Compound & Symmetry & Case & lab value & Theory & Remark & Result \\
\hline
Ba8AuAg3 & R-3m & neutral Ag vacancy, 24-atom cell & - & DFT-r2SCAN & - & mean outward shift of the defect site's first shell of neighbours 0.045 Å; largest shift of a host atom 0.051 Å \\
tetragonal CuNi3Fe2 & P4/mmm & - & - & EAM (force field) & - & shear modulus (Hill average) 60.09 GPa; Young's modulus (Hill average) 157.6 GPa; elastic constant C11 258.3 GPa; elastic constant C12 41.18 GPa; elastic constant C13 120.2 GPa; elastic constant C33 173.2 GPa \\
orthorhombic Zn2MoHf2(100) surface & Cmmm & film thickness 7.3 Å & - & BEEF-vdW & doubtful & density of states within about 0.2 eV of the Fermi level 1.119 states/eV per atom \\
hexagonal pentacopper silicide (Cu5Si) & P-62m & (10-10) surface plane, film thickness 3.8 Å & - & DFT (LDA) & - & work function 4.56 eV \\
monoclinic InTlF3(010) surface & C2/m & film thickness 8.7 Å & - & DFT (LDA) & - & electron affinity 3.77 eV \\
Sc2HfNiCu2Al3 & Cm & neutral Sc vacancy, 27-atom cell & - & DFT-PBEsol & - & density of states within about 0.4 eV of the Fermi level 0.623 states/eV per atom \\
SrCaAg2As2 & P-3m1 & (11-20) surface, 8.9 Å film & - & DFT-PBEsol & - & surface energy 0.82 J/m2 \\
rhombohedral TaZr3Hf3N8 & R-3m & neutral Ta_{Hf}, 30-atom simulation cell, with respect to the elemental phases & - & r²SCAN+SOC & doubtful: it includes the strain energy of another functional's geometry & formation energy 1.78 eV \\
Co3Ni7 & C2/m & - & - & DFT-r2SCAN & - & density of states within about 0.4 eV of the Fermi level 0.983 states/eV per atom; spin polarisation near the Fermi level -71.63 %; largest spin moment on one atom 2.041 μB \\
monoclinic Sn4MoS10 & C2/m & - & - & rVV10 & - & bulk modulus 38 GPa \\
TaNO & C2/m & - & optical gap = 2.15 eV (roughly, at an unstated temperature) & HISS & - & calculated widest gap near the Fermi level 4.053 eV; calculated gap between filled and empty levels 4.053 eV \\
monoclinic BiSc4Te2Se & P2/m & neutral Bi_{Sc} (next to 2 Bi, 1 Se and 3 Te), supercell size: 32 atoms & - & DFT-PBEsol & doubtful: this method may have relaxed the cell to another structure than the given one & density of states within about 0.4 eV of the Fermi level 0.565 states/eV per atom \\
tetragonal Mn2SrBaO5 & P4/mmm & - & - & PBEsol+DMFT & not the ground state & largest lasting moment of a d shell in the paramagnet 3.847 μB; largest instantaneous moment of a d shell 3.943 μB \\
La2H5 & I41/amd & (110) surface, 9.7 Å film & - & DFT-r2SCAN & - & density of states within about 0.2 eV of the Fermi level 0.215 states/eV per atom \\
monoclinic GaZr2SeS3 & C2/m & - & - & DFT-r2SCAN & doubtful: it includes the strain energy of another functional's geometry & formation energy -1.40 eV/atom \\
orthorhombic ordered Hg0.75Zn0.25Te & Amm2 & As_{Te} (next to 3 Hg and 1 Zn), As doping level: 6.25% & - & DFT-r2SCAN & - & lattice constant a 4.525 Å; lattice constant b 9.060 Å; lattice constant c 12.91 Å; mean distance from the doped site to its 4 nearest neighbours 2.533 Å; change in volume per atom -1.805 % \\
SrCa8Pd6 & R-3 & - & - & DFT-PBEsol & - & density of states within about 0.4 eV of the Fermi level 0.451 states/eV per atom; shear modulus (Hill average) 18.87 GPa; Young's modulus (Hill average) 49.49 GPa; elastic constant C11 66.03 GPa; elastic constant C12 31.71 GPa; elastic constant C13 32.88 GPa \\
orthorhombic aluminium tetraoxycarbide (Al4CO4) & Cmc2_1 & - & - & r²SCANh & - & calculated widest gap near the Fermi level 5.059 eV; calculated gap between filled and empty levels 5.059 eV \\
cupric molybdate-III & - & H_{O} (next to 1 Mo), 1 in every 16 substituted & - & DFT-HSE06 & not the ground state; doubtful: it includes the strain energy of another functional's geometry & substitution energy 3.07 eV \\
HZn2BO4 & P21 & - & formation enthalpy = -3030 kJ/mol for Zn4B2H2O8 (powder, solution calorimetry in hydrochloric acid) & SOGGA & doubtful: it includes the strain energy of another functional's geometry & formation energy -1.69 eV/atom \\
trigonal ordered Ga0.5Al0.5P0.5As0.5 & P3m1 & - & - & DFT-r2SCAN & - & lattice constant a 3.927 Å; lattice constant c 6.462 Å \\
orthorhombic CrZrV2N4 & Pmmm & - & - & DFT-HSE06 & - & volume 10.0 Å³/atom \\
tetragonal Co2FeCr & I-4m2 & - & - & DFT-PBEsol & doubtful & density of states within about 0.2 eV of the Fermi level 1.120 states/eV per atom; mean Fermi velocity 2.561 10⁵ m/s; spin polarisation near the Fermi level -24.73 %; shear modulus (Hill average) 137.2 GPa; Young's modulus (Hill average) 336.9 GPa; elastic constant C11 333.3 GPa \\
rhombohedral Al2CuAg2 & R3m & neutral V_{Cu}, 35-atom simulation cell, with respect to the elemental phases & - & DFT-r2SCAN & - & formation energy 0.76 eV \\
rhombohedral PuSrO4 & R-3m & Ta_{Pu}, Ta doping level: 25% & - & PBEsol+U & doubtful & density of states within about 0.4 eV of the Fermi level 0.213 states/eV per atom; spin polarisation near the Fermi level 58.64 % \\
orthorhombic CN(010) surface & Pnnm & film thickness 10.6 Å & - & HSEsol & - & calculated band gap 0.00 eV \\
SrZnSb2 & Pnma & (001) surface, 11.0 Å film & - & DFT-PBEsol & - & work function 3.98 eV \\
orthorhombic ordered Sn0.25Ge0.75(010) surface & Imm2 & hydrogen-terminated film, 13.7 Å thick & - & DFT-r2SCAN & - & density of states within about 0.2 eV of the Fermi level 0.022 states/eV per atom; surface energy relative to the bulk and H2 molecules 0.296 J/m² \\
monoclinic V2ZrHf2Se10 & C2/m & P_{Se} (next to 2 Hf and 1 V), P doping level: 5% & - & MGGAC & doubtful: the cells may differ in a second way, such as a distortion that only some of them made, so their differences needn't come from the stated change & density of states within about 0.4 eV of the Fermi level 0.306 states/eV per atom; spin polarisation near the Fermi level 47.82 %; net spin moment of the cell 3.672 μB \\
monoclinic ordered Hf0.75Ti0.25S0.75Se1.25 & Pm & - & - & HSE06+D3(BJ) & - & calculated smallest direct gap 0.994 eV; hole mass (harmonic mean over directions) 0.269 m_e \\
Zr3O2 & - & (10-11) film, slab thickness of about 12 Å & - & HSE03 & - & calculated band gap 0.00 eV \\
Sc2Se3 & R-3m & sheet, 1 layer & - & sX-LDA & - & ionization energy 7.10 eV \\